hexagonal lanthanum oxysulphide
functional: revTPSS
lattice constant a: 4.051 Å
lattice constant c: 6.941 Å
experiment: a = 4.051, c = 6.943 Å (hexagonal)

Na₂In₂SiS₆ (Cc)
functional: optB88-vdW
lattice constant a: 12.124 Å
lattice constant b: 7.769 Å
lattice constant c: 12.327 Å
cell angle β: 108.72 degrees

fergusonite lanthanum orthoniobate
functional: r²SCAN+D4
lattice constant a: 7.364 Å
lattice constant b: 11.511 Å
lattice constant c: 5.217 Å
cell angle β: 131.25 degrees
experiment: a = 7.358, b = 11.538, c = 5.213 Å (single crystal, single-crystal X-ray diffraction, on the paper's own axes)

L12 YPd3 (Pm-3m)
functional: rev-vdW-DF2
lattice constant a: 4.095 Å
experiment: a = 4.076 Å (ordered Cu3Au type)

BaV₂O₅(SeO₃) (Pnma)
functional: SCAN
lattice constant a: 14.010 Å
lattice constant b: 5.357 Å
lattice constant c: 8.979 Å
experiment: a = 13.929, b = 5.379, c = 8.985 Å (296 K, diffraction, on the paper's own axes)

Ba₃InS₄Cl (I4/mcm)
functional: BEEF-vdW
lattice constant a: 8.497 Å
lattice constant c: 14.617 Å
experiment: a = 8.361, c = 14.381 Å (296 K, diffraction)

antifluorite diberyllium carbide
functional: HSE06+D3
lattice constant a: 4.254 Å
experiment: a = 4.342 Å (fluorite type)

Nb₅Ga₃ (I4/mcm)
functional: HSE06
lattice constant a: 10.293 Å
lattice constant c: 5.048 Å
experiment: a = 10.32, c = 5.06 Å (W5Si3 type)